{"formula": "Ni2Ge", "sg": "P6_3/mmc", "case": "+2% biaxial strain in the (0001) plane", "xc": "DFT (PBE)", "mean atomic volume [Å³ per atom]": 12.2}
{"formula": "B20 MnSi", "sg": "P2_13", "case": "-0.75% biaxial strain in the (001) plane", "xc": "r2SCAN meta-GGA", "near-Fermi-level density of states (DOS, window half-width ≈ 0.2 eV) [states/eV per atom]": 0.495, "spin polarisation in the vicinity of the Fermi level [%]": 10.85, "maximum local spin moment [Bohr magnetons]": 1.994, "lab value": "unstrained MnSi (cubic B20, P213): ordered moment 0.4 μB (for Mn, 0 K)"}
{"formula": "TiSi", "sg": "Cmmm", "case": "+4.5% biaxial strain in the (001) plane", "xc": "PET-OMat-S (machine-learned potential)", "remark": "without LO-TO splitting", "top zone-centre optical mode [cm-1]": 354}
{"formula": "HfWO4", "sg": "P21", "case": "+1.2% uniaxial strain along [100]", "xc": "DFT (PBE)", "mean atomic volume [Å³ per atom]": 11.2}
{"formula": "PbTi2SnO6", "sg": "P4mm", "case": "+1.5% biaxial strain in the (110) plane", "xc": "r2SCAN meta-GGA", "remark": "doubtful", "electron effective mass m* [m₀]": 1.08}
{"formula": "SnSi2O6", "sg": "C2", "case": "on the lattice of TiSi2O6", "xc": "GW (G₀W₀@PBE)", "calculated minimum direct band gap [eV]": 6.365}
{"formula": "orthorhombic PtSi", "sg": "Pnma", "case": "+1% uniaxial strain along [100]", "xc": "MACE-MPA-0 (machine-learned potential)", "strain energy per atom [meV atom⁻¹]": 0.871, "uniaxial stress σ (positive in tension) [GPa]": 1.803}
{"formula": "TiTaO4", "sg": "I-4m2", "xc": "DFT (PBEsol)", "near-Fermi-level density of states (DOS, window half-width ≈ 0.2 eV) [states/eV per atom]": 0.690, "spin polarisation in the vicinity of the Fermi level [%]": 87.96, "maximum local spin moment [Bohr magnetons]": 0.506}
{"formula": "Sr2AlNbO6", "sg": "P4/mmm", "xc": "GW (G₀W₀@PBE)", "calculated E_gap [eV]": 2.32}
{"formula": "Ba2ZrTiO6", "sg": "I4mm", "case": "on the lattice of Pb2ZrTiO6", "xc": "DFT (PBE)", "frequency of the lowest Γ-point optical mode (negative values denote imaginary frequencies) [cm-1]": 81.80, "mean high-frequency relative permittivity": 5.283, "directionally averaged long-wavelength refractive index": 2.299, "birefringence n_∥ − n_⊥ relative to the optic axis": -0.105}
{"formula": "15R-SiC", "case": "-0.5% biaxial strain in the (0001) plane", "xc": "DFT (PBEsol)", "electron effective mass m* [m₀]": 0.35, "lab value": "unstrained SiC (15R, R3m): electron mass 1 m_e"}
{"formula": "Fe3AlO6", "sg": "R3", "xc": "DFT (PBE)", "maximum local spin moment [Bohr magnetons]": 3.773}
{"formula": "Cs6AuCuO2", "sg": "P-6m2", "case": "-0.5% biaxial strain in the (0001) plane", "xc": "PBE+D3", "calculated E_gap [eV]": 1.54}
{"formula": "WMoS2Te2", "sg": "P-6m2", "xc": "DFT-LDA", "K_0 [GPa]": 55}
{"formula": "NbMo", "sg": "Cmmm", "xc": "r2SCAN meta-GGA", "remark": "without LO-TO splitting", "top zone-centre optical mode [cm-1]": 246}
{"formula": "Gd3Al5SnO14", "sg": "P321", "xc": "PBE+U", "maximum local spin moment [Bohr magnetons]": 6.840}
{"formula": "BaSrZr2O6", "sg": "Imm2", "case": "+2.4% uniaxial strain along [001], other dimensions held", "xc": "SevenNet-l3i5 (machine-learned potential)", "strain energy per atom [meV atom⁻¹]": 7.068, "uniaxial stress σ (positive in tension) [GPa]": 6.211}
{"formula": "NaNiS2", "sg": "C2/c", "xc": "LAK", "near-Fermi-level density of states (DOS, window half-width ≈ 0.2 eV) [states/eV per atom]": 0.546}
{"formula": "Pb3ICl5", "case": "sheet", "xc": "DFT (PBEsol)", "remark": "doubtful", "EA [eV]": 4.09}
{"formula": "GaAl2PAs2", "sg": "Imm2", "xc": "PBE+D4", "remark": "doubtful: it includes the strain energy of another functional's geometry", "E_form [eV atom⁻¹]": -0.41}
{"formula": "PbSe", "case": "two-dimensional (2D) nanosheet", "xc": "BLYP", "average in-plane Young's modulus of the sheet [N/m]": 42.46}
{"formula": "Zr2NbHfSi4", "sg": "Pm", "xc": "DFT (PBE)", "near-Fermi-level density of states (DOS, window half-width ≈ 0.2 eV) [states/eV per atom]": 0.401}
{"formula": "Zn3N2O8", "sg": "P21/c", "xc": "DFT (PBEsol)", "frequency of the lowest Γ-point optical mode (negative values denote imaginary frequencies) [cm-1]": -52.55}
{"formula": "TeSe3", "sg": "P4/mmm", "case": "+1.6% uniaxial strain along [001]", "xc": "DFT-LDA", "remark": "doubtful", "average Fermi velocity [10⁵ m/s]": 12.42, "strain energy per atom [meV atom⁻¹]": 1.676}